{"formula": "CuWBa2O6", "sg": "I4/mmm", "case": "biaxial ε_∥ = -1%, (001) plane", "xc": "HSE06 hybrid DFT", "largest spin moment on one atom [μB]": 0.766}
{"formula": "GaNi2Ru", "sg": "P4/mmm", "case": "same cell size and shape as FeNi2Ga", "xc": "DFT-LDA", "remark": "doubtful", "largest spin moment on one atom [μB]": 0.000}
{"formula": "1T-VSe2", "sg": "P-3m1", "case": "at 0.5 GPa", "xc": "HISS", "largest spin moment on one atom [μB]": 1.763}
{"formula": "Fe3S4", "sg": "R-3m", "xc": "rVV10", "largest spin moment on one atom [μB]": 2.709, "experiment": "Fe3S4 (Fd-3m): ordered moment 3 μB (for Fe, 10 K, neutron powder diffraction)"}